DFT results

AuCd2AlS4 (gold cadmium aluminum sulfide) in I-42m, No. 121 by AM05 -> atomic volume 22.7 Å3/atom
Li2InBS4 in I-4, No. 82 by optB86b-vdW -> atomic volume 18.7 Å3/atom
Ga2Al4N5P in P3m1, No. 156 by PBEsol -> atomic volume 12.0 Å3/atom
Rb2HfF6 (rubidium hexafluorohafnate) in P-3m1, No. 164 by PBEsol -> atomic volume 17.2 Å3/atom [measured: volume = 17.43 Å³/atom (diffraction)]
Sr3CuAg2As3 (strontium copper silver arsenide) in R32, No. 155, -2% biaxial strain in the (10-10) plane by r²SCAN -> atomic volume 23.7 Å3/atom
CaNiAuSi2 (calcium nickel gold silicide) in I-4m2, No. 119 by PET-OMat-S (machine-learned potential) -> atomic volume 17.2 Å3/atom
CsBiS2 (cesium bismuth sulfide) in R3m, No. 160 by optB88-vdW -> atomic volume 31.1 Å3/atom
Ti4NiGaC2 in P-6m2 by MS1 -> atomic volume 12.9 Å3/atom